Computed values

SevenNet-0 (machine-learned potential) gives In3PAsSb (space group Cm) (remark: without LO-TO splitting) a highest optical phonon frequency at Γ of 276 cm-1. DFT (PBEsol) gives GeSiO4 (space group Cmmm) (+1.2% uniaxial strain along [001]) (remark: without LO-TO splitting) a highest optical phonon frequency at Γ of 869 cm-1. PET-OMat-S (machine-learned potential) predicts that Ti$_{2}$Fe$_{4}$PbC (space group R$\bar{3}$m) (remark: without LO-TO splitting) has a highest optical phonon frequency at Γ of 717 cm-1. PBE+D3(BJ) gives TaSe$_{2}$ (space group R$\bar{3}$m) (on the lattice of TaS2) (remark: without LO-TO splitting) a highest optical phonon frequency at Γ of 287 cm-1. PET-OMAD-S (machine-learned potential) gives alpha-Hg$_{3}$S$_{2}$Cl$_{2}$ (at 1 GPa) (remark: without LO-TO splitting) a highest optical phonon frequency at Γ of 319 cm-1. MACE-MPA-0 (machine-learned potential) predicts that RuCo$_{2}$NiSi$_{8}$ (space group R3m) (remark: without LO-TO splitting) has a highest optical phonon frequency at Γ of 350 cm-1. PET-OMat-S (machine-learned potential) predicts that SnWO$_{5}$ (space group Pm) (remark: without LO-TO splitting) has a highest optical phonon frequency at Γ of 842 cm-1. DFT (PBEsol) predicts that CdSiN2 (space group R3m) (remark: without LO-TO splitting) has a highest optical phonon frequency at Γ of 1061 cm-1. PET-MAD-S 1.6 (machine-learned potential) gives MgSn$_{5}$Se$_{6}$ (space group Cmm2) (remark: without LO-TO splitting) a highest optical phonon frequency at Γ of 285 cm-1. PET-OMAD-S (machine-learned potential) gives Pb$_{3}$Si$_{2}$C$_{3}$ (space group Amm2) (remark: doubtful: it relaxed to a cell whose proportions differ from the given one's by over 8%; without LO-TO splitting) a highest optical phonon frequency at Γ of 1161 cm-1. SevenNet-0 (machine-learned potential) gives Al$_{3}$P$_{2}$As (space group P3m1) (+1.5% uniaxial strain along [0001], other dimensions held) (remark: without LO-TO splitting) a highest optical phonon frequency at Γ of 392 cm-1. DFT-LDA predicts that diamond cubic Si (space group Fd-3m) (remark: without LO-TO splitting) has a highest optical phonon frequency at Γ of 519 cm-1. As measured, it has a highest zone-centre phonon of 519.5 cm⁻¹ (diamond, Raman). PET-OMat-S (machine-learned potential) predicts that LaBiAl$_{2}$O$_{6}$ (space group R3) (remark: without LO-TO splitting) has a highest optical phonon frequency at Γ of 714 cm-1. Stillinger-Weber (force field) gives a sheet of MoTe2 (-1.6% uniaxial strain in its plane, at right angles to a shortest lattice vector) (remark: without LO-TO splitting) a highest optical phonon frequency at Γ of 330 cm-1. PET-MAD-S 1.6 (machine-learned potential) gives WMoO$_{6}$ (space group P4mm) (remark: without LO-TO splitting) a highest optical phonon frequency at Γ of 992 cm-1. PET-OMAD-S (machine-learned potential) predicts that TiSn (space group P63/mmc) (remark: without LO-TO splitting) has a highest optical phonon frequency at Γ of 267 cm-1. SevenNet-0 (machine-learned potential) predicts that Zr$_{4}$GeAlC$_{2}$ (space group P$\bar{6}$m2) (remark: without LO-TO splitting) has a highest optical phonon frequency at Γ of 487 cm-1. rigid-ion Morse (force field) gives SnGe2SiO8 (space group Immm) (remark: without LO-TO splitting) a highest optical phonon frequency at Γ of 1001 cm-1. GFN1-xTB (tight binding) predicts that B$_{2}$NP (space group R3m) (+1% biaxial strain in the (0001) plane) (remark: without LO-TO splitting) has a highest optical phonon frequency at Γ of 946 cm-1. PBE+D3(BJ) predicts that HfF$_{2}$I$_{2}$ (space group Cmmm) (remark: without LO-TO splitting) has a highest optical phonon frequency at Γ of 426 cm-1. PET-MAD-S 1.6 (machine-learned potential) predicts that Ti$_{4}$Si$_{3}$C (space group Fmmm) (remark: without LO-TO splitting) has a highest optical phonon frequency at Γ of 458 cm-1. DFT (PBEsol) gives TiSi (space group Cmmm) (remark: without LO-TO splitting) a highest optical phonon frequency at Γ of 364 cm-1. DFT (PBEsol) gives InBNP (space group P3m1) (at 4 GPa) (remark: without LO-TO splitting) a highest optical phonon frequency at Γ of 951 cm-1. SevenNet-l3i5+D3(BJ) (machine-learned potential) predicts that Hf4S7Se (space group P3m1) (remark: without LO-TO splitting) has a highest optical phonon frequency at Γ of 353 cm-1. SevenNet-l3i5 (machine-learned potential) gives Li$_{2}$O (space group Fm$\bar{3}$m) (+3.6% biaxial strain in the (001) plane) (remark: without LO-TO splitting) a highest optical phonon frequency at Γ of 504 cm-1. As measured, unstrained Li2O (antifluorite, Fm-3m) has a highest zone-centre phonon of 520 cm⁻¹ (powder, Raman spectroscopy). DFT (PBE) gives ZB InAs (+2.25% biaxial strain in the (110) plane, other dimensions held) (remark: without LO-TO splitting) a highest optical phonon frequency at Γ of 191 cm-1. Experimentally, unstrained InAs (zinc blende, F-43m) has a highest zone-centre phonon of 217.3 cm⁻¹ (300 K, Raman). r2SCAN meta-GGA predicts that ScInN2 (space group R-3m) (remark: without LO-TO splitting) has a highest optical phonon frequency at Γ of 628 cm-1. rev-vdW-DF2 predicts that an ultrathin sheet of SnGeSe$_{2}$ (+4% biaxial strain in its plane) (remark: without LO-TO splitting) has a highest optical phonon frequency at Γ of 220 cm-1. CHGNet 0.3.0 (machine-learned potential) gives chalcopyrite MgSiN$_{2}$ (-1.2% biaxial strain in the (001) plane) (remark: without LO-TO splitting) a highest optical phonon frequency at Γ of 751 cm-1. In experiments on unstrained MgSiN2 (wurtzite-derived orthorhombic, Pna21), the highest zone-centre phonon is 1026 cm⁻¹ (powder, Raman). PET-MAD-S 1.6 (machine-learned potential) predicts that cubic K$_{3}$Bi (remark: without LO-TO splitting) has a highest optical phonon frequency at Γ of 113 cm-1. MACE-MPA-0 (machine-learned potential) predicts that Y$_{4}$PO$_{4}$Cl (space group P2/m) (remark: without LO-TO splitting) has a highest optical phonon frequency at Γ of 460 cm-1. PET-MAD-S 1.6 (machine-learned potential) predicts that TiTaSi2 (space group Pmm2) (remark: without LO-TO splitting) has a highest optical phonon frequency at Γ of 436 cm-1.